Calculated properties

Crystal; Symmetry; Case; experimental value; Functional; Remark; Magnetic moment [μB per atom]
Mn3NiSi2; Pmc2_1; -; -; DFT-PBE; -; 0.97
La2RuAlO6; I4/m; -; -; DFT-PBEsol; -; 0.10
L10 CoPd; -; +2% biaxial strain in the (001) plane; unstrained CoPd (phase not stated): saturation moment per atom = 1.16 μB; DFT-r2SCAN; -; 1.22
Na4FeO3; Cc; +2% uniaxial strain along [001], other dimensions held; -; DFT-r2SCAN; -; 0.50
TiVO4; I-4m2; +3.6% uniaxial strain along [001], other dimensions held; -; DFT-PBE; -; 0.17
Mn3TeO6; R-3; +1% uniaxial strain along [11-20], other dimensions held; -; DFT-PBEsol; -; 1.50
L12-ordered Fe3Pd; -; at 3 GPa, started as Pm-3m; -; LAK; -; 2.27
LiFePO4; R-3; +4.5% biaxial strain in the (0001) plane; unstrained LiFePO4 (orthorhombic olivine, Pnma): saturation moment per atom = 0.6286 μB (single crystal, in a saturating field, 5 K, pulsed-field magnetization); LDA+U; not the ground state; 0.00